Simulation summary

| formula | space group | functional | remark | enthalpy of formation [eV/atom] | experimental value |
|---|---|---|---|---|---|
| KCoAs<sub>3</sub>O<sub>9</sub> | Cc | PBE+U | - | -1.71 | - |
| LuSi<sub>2</sub>TaO<sub>8</sub> | I-4m2 | DFT-PBEsol | doubtful | -3.04 | - |
| LiAuSb | P-43m | DFT-r2SCAN | - | -0.25 | - |
| GeSi14C | P3m1 | DFT-r2SCAN | doubtful: it includes the strain energy of another functional's geometry | 0.15 | - |
| ordered Mg<sub>0.5</sub>Hg<sub>0.5</sub>Se | P-4m2 | PET-OMAD-S (machine-learned potential) | - | -0.70 | - |
| Mo<sub>2</sub>Rh<sub>3</sub> | P-3m1 | MACE-MPA-0 (machine-learned potential) | - | 0.09 | - |
| SiO<sub>2</sub> (silica) | Cc | DFT-r2SCAN | doubtful: it includes the strain energy of another functional's geometry | -3.05 | formation enthalpy = -907.4 kJ/mol (298.15 K, assessed thermochemical data) |
| Hg<sub>3</sub>SeTe<sub>2</sub> | P3m1 | PET-OMAD-S (machine-learned potential) | - | -0.14 | - |